In the lab, Lu2O3 (Ia-3) shows a = 10.37 Å (cubic).
Q: What does AM05 give for cubic lutetium oxide?
A: The unit cell dimension a is 10.361 Å.

Q: What does r²SCAN+D4 give for Bi2MoO6 in P21/c?
A: The unit cell dimension a is 17.268 Å, the cell length b is 22.509 Å, the c is 5.574 Å and the angle β between lattice vectors a and c is 90.54 °.

As measured, Cs (Im-3m) has a = 6.06 Å (bcc).
Task: estimate the HSE06+D3 result for cesium-I.
Answer: unit cell dimension a 6.038 Å

Experiment gives Cu3NbSe4 (P-43m) a = 5.654 Å (powder).
Task: estimate the revPBE result for sulvanite-type copper niobium selenide.
Answer: unit cell dimension a 5.804 Å